DFT results

| crystal | symmetry | case | measured | method | remark | result |
|---|---|---|---|---|---|---|
| keatite (O2Si) | P4_32_12 | - | O2Si (phase not stated): band gap = 9.0 eV (300 K) | HSE06 | - | theoretical maximum gap around the Fermi energy 7.568 eV; theoretical E_gap (HOMO-LUMO) 7.568 eV |
| AlBAs2 | P-4m2 | C substituting for B, 1 in 8 | - | GGA-PBEsol | doubtful | total spin magnetic moment of the cell 0.109 Bohr magnetons; maximum site-projected spin moment 0.014 Bohr magnetons |
| Ag2GeO3 | Cmc2_1 | - | - | HSE06 | doubtful: it relaxed to a cell whose proportions differ from the given one's by over 8% | theoretical Eg (direct) 1.696 eV |
| Ag2S2Sr | P-3m1 | - | - | HSE06 | - | electron effective mass 0.21 m_e |
| Co2Ni2Ru | C2/m | (001) surface, t_film = 10.6 Å | - | HSE12s | doubtful | WF 3.59 eV |
| Pd3S | Cmcm | Br on the S site, 1 of 8 replaced | - | PET-OMAD-S (machine-learned potential) | - | ΔE_sub 1.75 eV |
| O9Sc4Sr3 | R3 | Hg on the Sc site (site 2 of 4), 1 of 8 replaced | - | r²SCAN | - | cell length a 5.712 Å; lattice parameter c 23.76 Å; average of the 6 shortest interatomic distances from the doping site 2.339 Å; change in average atomic volume 2.114 % |
| TaNbWSi6 | Fmm2 | neutral Ta-on-Si antisite (next to 1 Nb, 5 Si, 1 Ta and 3 W), 27-atom cell | - | r²SCAN | - | near-Fermi-level density of states (DOS, window half-width ≈ 0.4 eV) 0.292 states/eV per atom |
| C6Ge6Si3Sn | Pm | - | - | GGA-PBEsol | - | alloy formation enthalpy from the Fmm2 parent compounds Ge3Si2C3 and Ge3Sn2C3 8.724 meV per atom |
| HfMgZn | P4/nmm | - | - | HSEsol+SOC | - | theoretical VBM–CBM gap 0.00 eV |
| Cd2SnO4 | Pbam | (110) surface, 9.7 Å film | - | HISS | - | theoretical Eg (direct) 2.130 eV |
| Ca2Pd3 | P4/mbm | (100) surface, 10.5 Å film | - | r2SCAN+SOC | doubtful: it includes the strain energy of another functional's geometry | surface energy γ 1.03 J m⁻² |
| AsCr6Ga | Pm-3 | Hg on the Ga site, 1 of 4 replaced | - | GGA-PBEsol | - | near-Fermi-level density of states (DOS, window half-width ≈ 0.4 eV) 0.798 states/eV per atom |
| PdAu6In2 | C2/m | (010) surface, 8.2 Å film | - | HSEsol | - | WF 4.77 eV |
| SrPdSi3 | I4mm | (100) surface, 10.7 Å film | - | r²SCAN | doubtful | near-Fermi-level density of states (DOS, window half-width ≈ 0.2 eV) 0.355 states/eV per atom |
| Ag3Bi2CsRb2 | R-3m | neutral H in an interstitial position, supercell of 32 atoms | - | r²SCAN | - | greatest distance moved by any host atom 0.197 Å |
| Br2Cl4K2S | I4/m | - | - | MS1 | - | electron effective mass 0.64 m_e |
| Fe2MnNi7Pd2 | P-4m2 | - | - | r²SCAN | - | near-Fermi-level density of states (DOS, window half-width ≈ 0.4 eV) 0.544 states/eV per atom; spin polarisation near the Fermi level -48.72 %; maximum site-projected spin moment 3.883 Bohr magnetons |
| perovskite CdO3Sn | - | Bi on the Sn site, Bi doping level: 25% | undoped CdO3Sn (Pnma): optical gap = 3.0 eV (at an unstated temperature) | r2SCAN+D3(BJ)-ATM | - | theoretical maximum gap around the Fermi energy 1.056 eV; theoretical E_gap (HOMO-LUMO) 0.000 eV |
| NbS6Sn2 | - | neutral Sn vacancy in a sheet, 36-site supercell, all Δμ = 0 relative to the elemental phases | - | SOGGA | doubtful: it includes the strain energy of another functional's geometry | formation energy 4.10 eV |
| rhombohedral CoLaO3 | - | neutral O vacancy, 40-site supercell, all Δμ = 0 relative to the elemental phases | - | GGA-PBEsol | doubtful | formation energy 3.19 eV |
| Mg2PbS3 | P-3m1 | (11-20) surface, t_film = 7.6 Å | - | GGA-PBEsol | - | conduction band minimum below the vacuum level 3.28 eV |
| CdPb2SeTe2 | Imm2 | (100) surface, t_film = 8.7 Å | - | HSE06 | doubtful: it includes the strain energy of another functional's geometry | surface energy γ 0.22 J m⁻² |
| CoCu2Ni | P-6m2 | (11-20) surface, t_film = 6.2 Å | - | HISS | doubtful: the cells may be in different spin or electronic states, so their differences needn't come from the stated change | net magnetic moment μ 0.74 μB per atom |
| Cr3Ir | Pm-3n | Mo on the Ir site, 1 of 8 replaced | - | rev-vdW-DF2 | - | near-Fermi-level density of states (DOS, window half-width ≈ 0.4 eV) 1.342 states/eV per atom |
| Pd3Pu2Zn | R-3m | - | - | HSE06 | doubtful: it includes the strain energy of another functional's geometry | alloy formation enthalpy from the Fd-3m parent compounds PuZn2 and PuPd2 -216.2 meV per atom |
| SnPtO4 | C2/m | sheet, 1 layer | - | OFR2 | doubtful | hole conductivity effective mass (directional harmonic mean) 1.620 m_e |
| Ca2MgS3 | Immm | - | - | r²SCAN | - | atomic volume 21.3 A^3/atom |
| GaHf6Sb2 | P-62m | Bi on the Sb site, 1 of 6 replaced | - | GGA-PBEsol | - | near-Fermi-level density of states (DOS, window half-width ≈ 0.4 eV) 0.395 states/eV per atom |
| Ga2Al2P3As | Cmm2 | neutral Al-on-As antisite, 32-atom cell | - | SCAN | - | total spin magnetic moment of the cell 2 Bohr magnetons; maximum site-projected spin moment 0.164 Bohr magnetons |
| CuY3 | P4/mmm | (110) surface, t_film = 9.8 Å | - | r2SCAN+SOC | - | near-Fermi-level density of states (DOS, window half-width ≈ 0.2 eV) 1.511 states/eV per atom |
| LiTiFePt | F-43m | (110) surface, 8.3 Å film | - | PET-OMat-S (machine-learned potential) | - | surface energy γ 1.57 J m⁻² |